ordered Al0.5Ga0.5BN2 in Amm2 by PET-MAD-S 1.6+D3(BJ) (machine-learned potential) -> polycrystalline longitudinal elastic wave velocity v_l 10.84 km/s, polycrystalline shear wave velocity 6.430 km/s, Θ_D (elastic) 1054 K
ordered In0.5Ga0.25Al0.25Sb0.25As0.75 in Pmm2 by PET-OMat-S (machine-learned potential) -> polycrystalline longitudinal elastic wave velocity v_l 4.219 km/s, polycrystalline shear wave velocity 2.385 km/s, Θ_D (elastic) 260.0 K
aluminum antimonide by PBEsol -> polycrystalline longitudinal elastic wave velocity v_l 4.683 km/s, polycrystalline shear wave velocity 2.615 km/s, Θ_D (elastic) 281.0 K [measured: longitudinal speed of sound = 4.85 km/s (298 K), transverse speed of sound = 2.84 km/s, Debye temperature = 292 K (zincblende, 300 K)]
rock-salt lead selenide in Fm-3m by PBE -> polycrystalline longitudinal elastic wave velocity v_l 3.240 km/s, polycrystalline shear wave velocity 1.856 km/s, Θ_D (elastic) 197.4 K [measured: longitudinal speed of sound = 3200 m/s (300 K, ultrasonic pulse-echo), transverse speed of sound = 1750 m/s (300 K, ultrasonic pulse-echo), Debye temperature = 138 K (200 K, calorimetric)]
ordered Al0.25In0.75P0.5As0.25Sb0.25 in Pmm2 by PBEsol -> polycrystalline longitudinal elastic wave velocity v_l 4.527 km/s, polycrystalline shear wave velocity 2.462 km/s, Θ_D (elastic) 273.2 K
spinel Y2ZnSe4 by PET-OMAD-S (machine-learned potential) -> polycrystalline longitudinal elastic wave velocity v_l 4.118 km/s, polycrystalline shear wave velocity 2.082 km/s, Θ_D (elastic) 234.3 K
ordered Sn0.5Si0.375Ge0.125 in Cm by GFN1-xTB (tight binding) -> polycrystalline longitudinal elastic wave velocity v_l 4.283 km/s, polycrystalline shear wave velocity 2.056 km/s, Θ_D (elastic) 228.2 K
ordered SnAs0.25P0.75 in Pm-3m by PBE+D3(BJ) -> polycrystalline longitudinal elastic wave velocity v_l 4.710 km/s, polycrystalline shear wave velocity 2.660 km/s, Θ_D (elastic) 314.0 K
cubic barium stannate by PBE -> polycrystalline longitudinal elastic wave velocity v_l 6.035 km/s, polycrystalline shear wave velocity 3.575 km/s, Θ_D (elastic) 482.4 K [measured: longitudinal speed of sound = 6.373 km/s (polycrystal, 95% dense, ultrasonic pulse-echo), transverse speed of sound = 3.82 km/s (polycrystal, 95% dense, 295 K, ultrasonic pulse-echo), Debye temperature = 522 K (cubic, ceramic, from elastic constants)]
Si7C in P-43m by WC -> polycrystalline longitudinal elastic wave velocity v_l 8.992 km/s, polycrystalline shear wave velocity 5.314 km/s, Θ_D (elastic) 676.3 K
gallium arsenide by PET-OMat-S (machine-learned potential) -> polycrystalline longitudinal elastic wave velocity v_l 4.671 km/s, polycrystalline shear wave velocity 2.753 km/s, Θ_D (elastic) 315.6 K [measured: longitudinal speed of sound = 5.24 km/s, transverse speed of sound = 3.35 km/s (single crystal, 300 K, piezoelectrically active shear mode), Debye temperature = 344 K (cubic)]
zinc-blende SiGe in F-43m by GFN1-xTB (tight binding) -> polycrystalline longitudinal elastic wave velocity v_l 5.961 km/s, polycrystalline shear wave velocity 3.288 km/s, Θ_D (elastic) 382.8 K